Calculated properties

At the evGW0@r²SCAN level, Cs2SrSnGeTe4 (Cm) shows a theoretical band gap of 1.57 eV.
At the DFT (r2SCAN) level, Sn2IrLa (Cmcm) shows a volume of 25.1 Å³ per atom.
According to AM05, CePt (Pm-3m) (remark: doubtful: the run may have ended in a false, metastable or unconverged electronic or spin state) has a density of states within about 0.2 eV of the Fermi level of 3.488 states/eV per atom, a mean Fermi velocity of 1.717 10⁵ m/s and a largest spin moment on one atom of 0.000 μB.
According to DFT (r2SCAN), Ag4Pt5Rh (P4/mmm) has a density of states within about 0.2 eV of the Fermi level of 0.808 states/eV per atom.
According to rVV10, NbFeF6 (Fm-3m) (at 6 GPa) has a volume of 15.6 Å³ per atom. In experiments on NbFeF6 (R-3) at ambient pressure, the volume is 14.92 Å³/atom (diffraction).
At the rev-vdW-DF2 level, TaHfC2 (R-3m) shows a volume of 11.6 Å³ per atom.
According to hybrid DFT (HSE06), PbS (lead(II) sulfide) (Amm2) (+1% biaxial strain in the (001) plane) has a theoretical smallest direct gap of 1.227 eV, an energy relative to the unstrained cell of 0.226 meV/atom and a mean in-plane stress, positive in tension of 0.226 GPa. In experiments on unstrained PbS (rocksalt, Fm-3m), the smallest direct gap is 0.41 eV (300 K, direct).
At the DFT (r2SCAN) level, PbNi3 (Pm-3m) (on the lattice of Pd3Pb) shows a mean distance to the nearest neighbour of 2.883 Å and a mean distance from the Ni site to its 12 nearest neighbours of 2.883 Å.